Simulation summary

| Crystal | Space group | System | Method | Remark | Result | experiment |
|---|---|---|---|---|---|---|
| tetragonal SRO | I4/mcm, No. 140 | P = 5 GPa | PBEsol | - | Fermi-level density of states 0.464 states/eV per atom; spin polarization near the Fermi level -10.24 %; largest on-site spin moment 1.064 μ_B; enthalpy relative to the Cmcm phase -30.54 meV per atom | SrRuO3 (Pnma): ordered moment = 1.4 μB (for Ru, at a low temperature, by neutron diffraction, on a powder) |
| β′-TiNi2Al | - | - | rev-vdW-DF2 | - | cell volume per atom 12.6 Å3/atom | - |
| ordered InSe0.5S0.5 | - | atomically thin sheet, ε_biax = -1.5% in plane | HSE06@PBE | - | theoretical electronic band gap 2.84 eV | - |
| ordered Nb0.5Ta0.5P | P-6m2, No. 187 | uniaxial strain ε = -2% along [1-100] | PBE | - | theoretical electronic band gap 0.00 eV | - |
| Cs2Mn3PbF12 | R-3m, No. 166 | - | PBE+U | - | cell volume per atom 18.1 Å3/atom | - |
| Ba2La2Mn4O11 | Cmmm, No. 65 | - | PBE+U | - | lattice constant a 8.266 Å; unit-cell parameter b 15.72 Å; lattice parameter c 3.904 Å | a = 8.19, b = 15.47, c = 3.86 Å (neutron powder diffraction, on the paper's own axes) |
| HfZrSi2O8 | P2, No. 3 | - | LAK | doubtful: it includes the strain energy of another functional's geometry | E_form -3.16 eV atom⁻¹ | - |
| MnPtSb | P42/mmc | - | LDA | - | theoretical electronic band gap 0.00 eV | - |
| MoAs | I41md | on the lattice of NbAs | MACE-MPA-0 (machine-learned potential) | - | compression modulus 80 GPa | - |
| Ga5As4Sb | R3m | +2.4% uniaxial strain along [0001], other dimensions held | PBEsol | - | mean nearest-neighbor separation 2.497 Å; d_min(Sb–first shell) 2.576 Å; longest Sb–X distance (X = first-shell neighbor) 2.688 Å | - |
| marcasite-type ruthenium ditelluride | Pnnm, No. 58 | - | PBE0@PBE | - | theoretical min. direct gap 2.342 eV | - |
| Sb2Ge2S5 | - | atomically thin sheet | HSEsol | - | theoretical electronic band gap 0.97 eV | - |
| ordered Mg0.25Zn0.75S | P3m1, No. 156 | - | HSE06@PBE | - | theoretical min. direct gap 3.556 eV | Mg0.25Zn0.75S (alloy, P63mc): band gap = 3.95 eV (film, 300 K, optical transmission) |
| VReSe2S2 | - | sheet, -0.5% uniaxial strain in its plane, at right angles to a shortest lattice vector | PW91 | doubtful | valence band maximum below the vacuum level 5.30 eV | - |
| Cs2Pb2Cl3Br3 | Pmmm | +0.8% uniaxial strain along [010] | LDA | - | electron effective mass m* 0.19 mₑ | - |
| ordered Ge0.125Si0.875 | P-43m, No. 215 | ε_biax = -2.25% in the (001) plane | PBEsol | - | strain energy 11.00 meV per atom; mean in-plane stress σ∥ (positive = tensile) -3.960 GPa | - |